Computed values

Formula & Symmetry & Functional & Remark & Result & experiment \\
\hline
rubidium barium fluoride (RbBaF₃) & R3c & hybrid DFT (HSE06) & - & cell volume per atom 23.9 A^3/atom & - \\
ZnCrO4 & I-4 & r2SCAN+U & - & heat of formation -1.64 eV per atom & - \\
potassium tungsten technetium oxide (K₂WTcO₆) & Fm3̄m & DFT (r2SCAN) & - & crystal density 6.26 g cm⁻³; E_coh 5.45 eV per atom & - \\
Tl₂Cu₃Pd₂PtO₈ & Pmm2 & r2SCAN+rVV10 & - & total magnetic moment per atom 0.00 Bohr magnetons per atom & - \\
rubidium copper oxide (Rb₃CuO₂) & P4₂/mnm & an optimally tuned hybrid (PBE-based, with a spin-orbit correction) & - & offset of the lowest direct gap above the band gap, calculated with the optimally tuned hybrid 0.00 eV & - \\
tantalum orthoborate & Pmmn & hybrid DFT (HSE06) & - & heat of formation -2.69 eV per atom & - \\
lanthanum zirconium sulfide (La₂ZrS₅) & Pmc2₁ & DFT (r2SCAN) & - & total magnetic moment per atom 0.00 Bohr magnetons per atom & - \\
lithium copper iron selenide (LiCuFe₂Se₄) & Fmm2 & DFT (r2SCAN) & - & heat of formation -0.56 eV per atom & - \\
LaSiP3 & P21/c & DFT (r2SCAN) & - & total magnetic moment per atom 0.00 Bohr magnetons per atom & - \\
tetragonal BiOI & P4/nmm & r2SCAN+D4 & - & calculated E_g^dir 2.22 eV & smallest direct gap 1.94 eV (298 K, optical absorption) \\
palladium(III) chloride & C2/c & QSGW & - & calculated band-gap energy 1.54 eV & - \\
Ba2InUO6 & Fm-3m & r2SCAN+U & - & calculated band-gap energy 2.63 eV & - \\
MoS2Br12 & C2/m & r2SCAN+U+rVV10 & - & crystal density 3.44 g cm⁻³; energy above the lowest-energy combination of other phases 45 meV atom⁻¹ & - \\
manganese vanadium oxide (Mn₂VO₄) & I4₁/amd & r2SCAN+U & - & crystal density 4.72 g cm⁻³; energy above the lowest-energy combination of other phases 56 meV atom⁻¹ & - \\
SrAcAsTe & P4/nmm & hybrid DFT (HSE06) & - & calculated E_g^dir 0.81 eV & - \\
cesium sodium manganese chloride (Cs₂NaMnCl₆) & I4/mmm & r2SCAN+rVV10 & - & maximum on-site magnetic moment 3.63 Bohr magnetons; volume magnetization μ_0M 0.17 T; lowest energy among non-FM spin configurations, referenced to FM 4.5 meV per magnetic atom & - \\
zinc cobalt chromium oxide (ZnCoCr₄O₈) & F4̄3m & r2SCAN+U & - & calculated band-gap energy 2.56 eV & - \\
Rb2NaGdCl6 & Fm-3m & r2SCAN+rVV10 & the magnetic order is undecided & maximum on-site magnetic moment 6.94 Bohr magnetons; volume magnetization μ_0M 0.27 T; lowest energy among non-FM spin configurations, referenced to FM 0.0 meV per magnetic atom & - \\
Fe-Zn compound Fe₃Zn & P6₃/mmc & DFT (r2SCAN) & - & maximum on-site magnetic moment 2.74 Bohr magnetons; volume magnetization μ_0M 1.86 T; spin polarization ratio at the Fermi energy (absolute value) 68 %; lowest energy among non-FM spin configurations, referenced to FM 59 meV per magnetic atom & - \\
Mn-Hg compound MnHg & Pnma & DFT (r2SCAN) & - & cell volume per atom 18.4 A^3/atom & MnHg (Pm-3m): volume 18.38 Å³/atom (diffraction) \\
LuTaO4 & P4/nbm & r2SCANh & - & cell volume per atom 11.6 A^3/atom & LuTaO4 (P2/c): volume 11.92 Å³/atom (diffraction) \\
KNaAg2O4 & Pmmn & DFT (r2SCAN) & - & heat of formation -0.75 eV per atom & - \\
Ba₂PI & R3̄m & DFT (r2SCAN) & - & optical dielectric constant calculated with r2SCAN 5.30 & - \\
K2FeO3 & Cmcm & r2SCAN+U & - & calculated E_g^dir 0.59 eV & - \\
MnRhH2 & P4/mmm & DFT (r2SCAN) & - & heat of formation -0.21 eV per atom & - \\
potassium tetrafluoroferrate(III) & Cmc2₁ & DFT (r2SCAN) & - & maximum on-site magnetic moment 3.92 Bohr magnetons; volume magnetization μ_0M 0.00 T; lowest energy among non-FM spin configurations, referenced to FM -104 meV per magnetic atom & - \\
rutile molybdenum(IV) oxide & P4₂/mnm & DFT (r2SCAN) & - & heat of formation -2.04 eV per atom & formation enthalpy -130 kcal/mol (tetragonal, TiO2 type, 298 K) \\
Ag3MnF6 & C2/m & r2SCAN+U & the magnetic order is undecided & maximum on-site magnetic moment 3.32 Bohr magnetons; volume magnetization μ_0M 0.00 T; lowest energy among non-FM spin configurations, referenced to FM 0.0 meV per magnetic atom & - \\
strontium thulium copper telluride (SrTmCuTe₃) & Cmcm & DFT (PBE) & - & heat of formation -1.18 eV per atom & - \\
Co3CrO4(OH)4 & P212121 & r2SCAN+rVV10 & - & total magnetic moment per atom 0.00 Bohr magnetons per atom & - \\
sodium lanthanum manganese sulfide (NaLa₂MnS₅) & I4/mcm & DFT (r2SCAN) & - & heat of formation -1.78 eV per atom & - \\
caesium hexafluoroaluminate & R3̄c & DFT (r2SCAN) & - & total magnetic moment per atom 0.00 Bohr magnetons per atom & - \\